DFT results

crystal; space group; case; theory; remark; result; experimental value
chalcopyrite CuBS2; -; -; hybrid DFT (HSE06); -; "unit-cell parameter a 5.025 Å; unit-cell edge length c 8.948 Å; calculated density 4.072 g cm⁻³; ⟨d_NN⟩ 2.025 Å; minimum first-shell distance around S 1.938 Å; largest S–ligand distance in the first coordination shell 1.938 Å"; a = 5.044, c = 8.947 Å (powder X-ray diffraction)
Cd3Pb3SSe5; P3m1, trigonal; -; DFT (r2SCAN); -; "unit-cell parameter a 4.376 Å; unit-cell edge length c 23.88 Å; calculated density 5.810 g cm⁻³; ⟨d_NN⟩ 2.745 Å"; -
CrCu2GeSe4; I-42m, tetragonal; +3% biaxial strain in the (001) plane; DFT-PBEsol; -; "unit-cell parameter a 5.819 Å; unit-cell edge length c 10.34 Å; calculated density 5.385 g cm⁻³; ⟨d_NN⟩ 2.415 Å; minimum first-shell distance around Se 2.401 Å; largest Se–ligand distance in the first coordination shell 2.490 Å"; -
Co2Pt5Ni5; C2/m; -; DFT (r2SCAN); -; "unit-cell parameter a 11.30 Å; b-axis lattice constant 3.650 Å; unit-cell edge length c 8.355 Å; calculated density 15.02 g cm⁻³; ⟨d_NN⟩ 2.560 Å; conventional unit cell angle β 117.1 deg"; -
gamma-TiCu; P4/nmm; -; DFT (r2SCAN); -; "unit-cell parameter a 3.101 Å; unit-cell edge length c 5.865 Å; calculated density 6.560 g cm⁻³; ⟨d_NN⟩ 2.581 Å; minimum first-shell distance around Cu 2.539 Å; largest Cu–ligand distance in the first coordination shell 2.717 Å"; "a = 3.11 Å (TiCu type (B11), Ti-rich side); TiCu (amorphous): density 6.25 g/cm³"
Ag2Mn3Ir; Pm, monoclinic; -; DFT-PBEsol; -; "unit-cell parameter a 4.626 Å; b-axis lattice constant 4.521 Å; unit-cell edge length c 4.761 Å; calculated density 10.92 g cm⁻³; ⟨d_NN⟩ 2.634 Å; conventional unit cell angle β 119.0 deg"; -
Pb2O3; P2_1/c, monoclinic; -; hybrid DFT (HSE06); -; "unit-cell parameter a 7.610 Å; b-axis lattice constant 5.653 Å; unit-cell edge length c 7.875 Å; calculated density 9.844 g cm⁻³; ⟨d_NN⟩ 2.168 Å; conventional unit cell angle β 112.9 deg"; density 10.05 g/cm³ (monoclinic)
C2H6Cd; P21/c; at 2 GPa; r²SCAN+D3(BJ); -; "unit-cell parameter a 6.682 Å; b-axis lattice constant 7.307 Å; unit-cell edge length c 7.171 Å; calculated density 2.999 g cm⁻³; ⟨d_NN⟩ 1.204 Å; minimum first-shell distance around H 1.087 Å"; -
Sn5Se6; R-3m, rhombohedral; -1% biaxial strain in the (0001) plane; r²SCAN+rVV10; -; "unit-cell parameter a 4.067 Å; unit-cell edge length c 60.89 Å; calculated density 6.097 g cm⁻³; ⟨d_NN⟩ 2.829 Å; minimum first-shell distance around Sn 2.758 Å; largest Sn–ligand distance in the first coordination shell 3.154 Å"; -
orthorhombic IrSi; -; +4.5% uniaxial strain along [010]; DFT (r2SCAN); -; "unit-cell parameter a 5.489 Å; b-axis lattice constant 3.416 Å; unit-cell edge length c 6.138 Å; calculated density 12.71 g cm⁻³; ⟨d_NN⟩ 2.405 Å; minimum first-shell distance around Ir 2.405 Å"; "IrSi (Pnma): a = 5.558, b = 3.211, c = 6.273 Å (diffraction, on the paper's own axes); unstrained IrSi (Pnma): density 13.1 g/cm³"
Fr2ZnCdAs2; P-6m2; +1.5% biaxial strain in the (0001) plane; DFT (r2SCAN); -; "unit-cell parameter a 4.508 Å; unit-cell edge length c 11.98 Å; calculated density 6.095 g cm⁻³; ⟨d_NN⟩ 3.048 Å; minimum first-shell distance around Fr 3.939 Å; largest Fr–ligand distance in the first coordination shell 4.508 Å"; -
CH7N7O4; Pc, monoclinic; +1.2% biaxial strain in the (001) plane; r²SCAN+D3(BJ); -; "unit-cell parameter a 3.429 Å; b-axis lattice constant 7.368 Å; unit-cell edge length c 13.62 Å; calculated density 1.754 g cm⁻³; ⟨d_NN⟩ 1.116 Å; minimum first-shell distance around H 1.008 Å"; CH7N7O4 (Pc): a = 3.599 Å (single crystal, 293 K, single-crystal X-ray diffraction, on the paper's own axes)
CoLaGe; P4/nmm, tetragonal; no spin; DFT-PBEsol; -; "unit-cell parameter a 4.100 Å; unit-cell edge length c 7.056 Å; calculated density 7.574 g cm⁻³; ⟨d_NN⟩ 2.597 Å"; CoLaGe (P4/nmm): a = 4.194, c = 7.028 Å (diffraction)
Ga8RuU2; P4/mmm, tetragonal; +2.4% uniaxial strain along [001]; DFT-PBEsol; not the ground state; "unit-cell parameter a 4.213 Å; unit-cell edge length c 11.13 Å; calculated density 9.544 g cm⁻³; ⟨d_NN⟩ 2.756 Å; minimum first-shell distance around U 2.948 Å; largest U–ligand distance in the first coordination shell 3.438 Å"; unstrained Ga8RuU2 (P4/mmm): a = 4.293, c = 11.059 Å (diffraction)
Sn6H18F2N2Pd; C2/m, monoclinic; at 3 GPa; r²SCAN+rVV10; -; "unit-cell parameter a 10.55 Å; b-axis lattice constant 7.952 Å; unit-cell edge length c 9.938 Å; calculated density 4.308 g cm⁻³; ⟨d_NN⟩ 1.590 Å; minimum first-shell distance around Sn 1.699 Å"; -
TiCdK2O4; I-4, tetragonal; -; DFT (r2SCAN); -; "unit-cell parameter a 5.907 Å; unit-cell edge length c 7.943 Å; calculated density 3.625 g cm⁻³; ⟨d_NN⟩ 2.094 Å"; -